{"compound": "AlGaO3", "space_group": "C2/c", "system": "+1.6% biaxial strain in the (001) plane", "method": "HSE06 hybrid DFT", "theoretical minimum direct band gap [eV]": 4.912, "expt.": "AlGaO3 (alloy, R-3c): band gap 6.45 eV (film, XPS energy-loss onset)"}
{"compound": "chalcopyrite CuBSe2", "space_group": "I-42d", "system": "at 6 GPa", "method": "HSE06 hybrid DFT", "theoretical minimum direct band gap [eV]": 2.249, "direction-averaged hole mass m_h (harmonic mean) [m_e]": 0.371}
{"compound": "C10H2I2O2S2", "space_group": "P21/c", "system": "at 6 GPa", "method": "r²SCAN+D3(BJ)", "theoretical minimum direct band gap [eV]": 0.466}
{"compound": "Tl2PdF3Cl", "space_group": "Amm2", "method": "DD-r²SCANH", "theoretical minimum direct band gap [eV]": 4.206}
{"compound": "8H-zinc sulfide", "system": "ε_biax = +1.2% in the (11-20) plane", "method": "GGA-PBEsol", "theoretical minimum direct band gap [eV]": 1.962, "expt.": "unstrained ZnS (8H, P63mc): band gap 3.83 eV"}
{"compound": "GeGaSbSe", "space_group": "P3m1", "method": "SCAN", "theoretical minimum direct band gap [eV]": 0.569}
{"compound": "Zn3InAlSe6", "space_group": "R3", "system": "ε_biax = -1.5% in the (0001) plane", "method": "MVS", "theoretical minimum direct band gap [eV]": 2.709}
{"compound": "SrCa3Po4", "space_group": "Pm-3m", "method": "GGA-PBEsol", "theoretical minimum direct band gap [eV]": 1.266}